Simulation summary

* B19 PtV in Pmma: OFR2 average volume per atom 13.9 Å³/atom [experiment: PtV (P4/mmm): volume 14.08 Å³/atom (diffraction)]
* Cu5In in R32: r²SCAN+SOC enthalpy of formation 0.03 eV/atom